DFT results

Q: What does r2SCAN give for Sc3Pd2In4 (space group P-6, no. 174)?
A: The lattice constant a is 7.718 Å and the lattice constant c is 3.561 Å.

Q: What does r2SCAN give for Ni_Al in MgLa3Al2 (space group P4/mmm, no. 123) (1 out of 8)?
A: The lattice constant a is 3.817 Å, the lattice constant c is 11.80 Å, the mean distance from the doped site to its 8 nearest neighbours is 3.177 Å and the change in volume per atom is -1.257 %.

Q: What does r2SCAN give for Al_Ga (site 3 of 4) in Ga6PAs5 (space group Pmm2, no. 25) (1 out of 12)?
A: The lattice constant a is 3.982 Å, the lattice constant b is 11.96 Å, the lattice constant c is 5.625 Å, the mean distance from the doped site to its 4 nearest neighbours is 2.449 Å and the change in volume per atom is 0.070 %.

Q: What does r2SCAN give for Cr_Zn in ZnTe (zinc telluride) (space group P6422, no. 181) (1 out of 12)?
A: The lattice constant a is 4.287 Å, the lattice constant c is 9.779 Å, the mean distance from the doped site to its 4 nearest neighbours is 2.751 Å and the change in volume per atom is 0.445 %.

Task: estimate the r2SCAN result for Ti_Sn in stannite copper cadmium tin selenide (1 out of 4).
Answer: lattice constant a 5.835 Å, lattice constant c 11.38 Å, mean distance from the doped site to its 4 nearest neighbours 2.428 Å and change in volume per atom -1.393 %

Task: estimate the r2SCAN result for Co2Ni2Cu3 (space group R3m, no. 160).
Answer: lattice constant a 2.485 Å and lattice constant c 43.03 Å

Task: estimate the r2SCAN result for TaPt2 (space group I4/mmm).
Answer: lattice constant a 3.390 Å, lattice constant c 8.435 Å, density 19.57 g/cm³, mean distance to the nearest neighbour 2.740 Å and shortest distance between two atoms 2.731 Å

Task: estimate the r2SCAN result for K4HClBr2 (space group P2/m).
Answer: lattice constant a 7.766 Å, lattice constant b 4.485 Å and lattice constant c 7.789 Å

Q: What does HSE06 give for Al5P4Sb (space group Cm, no. 8)?
A: The lattice constant a is 13.14 Å, the lattice constant b is 3.966 Å and the lattice constant c is 9.714 Å.

Q: What does r2SCAN give for Mn_Ti (6-fold site) in Ti3Ni4Si4 (space group C2/m, no. 12) (1 out of 9)?
A: The lattice constant a is 7.294 Å, the lattice constant b is 12.09 Å, the lattice constant c is 3.707 Å, the mean distance from the doped site to its 6 nearest neighbours is 2.630 Å and the change in volume per atom is 0.069 %.

Task: estimate the r2SCAN result for S_N (site 2 of 2) in Ga6N2PAs3 (space group P1, no. 1) (1 out of 4).
Answer: lattice constant a 3.826 Å, lattice constant b 6.511 Å, lattice constant c 9.887 Å, mean distance from the doped site to its 4 nearest neighbours 2.436 Å and change in volume per atom 5.572 %

Task: estimate the PBEsol result for Y2RuCo (space group Fm-3m, no. 225).
Answer: lattice constant a 6.651 Å, density 7.628 g/cm³, mean distance to the nearest neighbour 2.880 Å and shortest distance between two atoms 2.880 Å

Q: What does r2SCAN give for Al6C3N2 (space group R-3m, no. 166)?
A: The lattice constant a is 3.257 Å and the lattice constant c is 40.26 Å.
In experiments on Al6C3N2 (R-3m), a = 3.248, c = 40.03 Å (diffraction).

Q: What does PBEsol give for Br_Te (site 1 of 2) in Pb5HgTe6 (space group C2/m, no. 12) (1 out of 24)?
A: The lattice constant a is 7.764 Å, the lattice constant b is 13.59 Å, the lattice constant c is 7.888 Å, the mean distance from the doped site to its 6 nearest neighbours is 3.315 Å and the change in volume per atom is 0.312 %.

Q: What does r2SCAN give for Mo_Ti in Ti3Ir2In3 (space group P-62m, no. 189) (1 out of 9)?
A: The lattice constant a is 7.361 Å, the lattice constant c is 2.990 Å, the mean distance from the doped site to its 12 nearest neighbours is 2.893 Å and the change in volume per atom is -0.360 %.

Task: estimate the r2SCAN result for Ba2Au3Zn4Sn (space group P-4m2, no. 115).
Answer: lattice constant a 4.642 Å and lattice constant c 10.78 Å

Q: What does r2SCAN give for Si_Al (site 3 of 3) in La2Au3Al4Ge (space group C222, no. 21) (1 out of 12)?
A: The lattice constant a is 6.288 Å, the lattice constant b is 6.307 Å, the lattice constant c is 10.38 Å, the mean distance from the doped site to its 5 nearest neighbours is 2.547 Å and the change in volume per atom is -0.436 %.

Task: estimate the r2SCAN result for Br_Se (next to 4 Cd) in MgCd4Se5 (space group I-4, no. 82) (1 out of 15).
Answer: lattice constant a 9.703 Å, lattice constant c 6.139 Å, mean distance from the doped site to its 4 nearest neighbours 2.900 Å and change in volume per atom 2.131 %

Task: estimate the HSE06 result for Cs2SrCdAs2 (space group P-4m2, no. 115).
Answer: lattice constant a 5.022 Å and lattice constant c 8.607 Å

Task: estimate the r2SCAN result for Hg_Ga in Mg2Cu3Ga (space group P63/mmc, no. 194) (1 out of 6).
Answer: lattice constant a 5.056 Å, lattice constant c 7.979 Å, mean distance from the doped site to its 6 nearest neighbours 2.606 Å and change in volume per atom 1.482 %

Task: estimate the r2SCAN result for B_N (site 1 of 2) in Ti8CN3 (space group P-4m2, no. 115) (1 out of 6).
Answer: lattice constant a 4.192 Å, lattice constant c 8.903 Å, mean distance from the doped site to its 6 nearest neighbours 2.139 Å and change in volume per atom 1.731 %

Q: What does PBEsol give for a (100) film of LaZnGa3 (film thickness ~9 Å)?
A: The lattice constant a is 4.300 Å, the lattice constant b is 10.51 Å, the mean distance to the nearest neighbour is 2.688 Å and the height between the outermost atoms is 7.009 Å.

Q: What does PBEsol give for Ru2Co5Cu5 (space group P3m1, no. 156)?
A: The lattice constant a is 2.543 Å and the lattice constant c is 24.42 Å.

Q: What does r2SCAN give for In5GaN4Sb2 (space group Cm, no. 8)?
A: The lattice constant a is 14.52 Å, the lattice constant b is 3.803 Å, the lattice constant c is 8.881 Å and the β of the conventional cell is 104.3 °.

Task: estimate the r2SCAN result for Ni substituting for Pd (12-fold site) in Pd5AgSi (space group P4/mmm) (1 in 20).
Answer: lattice constant a 3.952 Å, lattice constant c 6.836 Å, mean distance from the doped site to its 12 nearest neighbours 2.787 Å and change in volume per atom -0.912 %

Q: What does r2SCAN give for Y2Ir3PtSi4 (space group P-4m2)?
A: The lattice constant a is 4.090 Å and the lattice constant c is 9.968 Å.

Task: estimate the r2SCAN+D3(BJ) result for Al_Sn (site 1 of 4) in Sn2SSe3 (space group P3m1, no. 156) (1 out of 12).
Answer: lattice constant a 3.782 Å, lattice constant c 23.87 Å, mean distance from the doped site to its 6 nearest neighbours 2.530 Å and change in volume per atom -3.145 %

Task: estimate the r2SCAN result for ZrTaNb2 (space group P4/mmm, no. 123).
Answer: lattice constant a 3.337 Å and lattice constant c 6.912 Å

Task: estimate the r2SCAN result for Au substituting for Zn (site 2 of 2) in Zn5In2S8 (space group I-4m2) (1 in 10).
Answer: lattice constant a 7.675 Å, lattice constant c 11.04 Å, mean distance from the doped site to its 4 nearest neighbours 2.531 Å and change in volume per atom 0.271 %

Q: What does r2SCAN give for Ga3SiCN3 (space group Pm)?
A: The lattice constant a is 5.141 Å, the lattice constant b is 3.145 Å and the lattice constant c is 5.456 Å.

Task: estimate the r2SCAN result for BeHg3S4 (space group Cm, no. 8).
Answer: lattice constant a 13.33 Å, lattice constant b 3.937 Å and lattice constant c 6.956 Å

Q: What does PBEsol give for Ge_Si (site 2 of 3) in Y2Ir3AuSi4 (space group C222, no. 21) (1 out of 12)?
A: The lattice constant a is 5.852 Å, the lattice constant b is 5.824 Å, the lattice constant c is 9.910 Å, the mean distance from the doped site to its 4 nearest neighbours is 2.451 Å and the change in volume per atom is 0.555 %.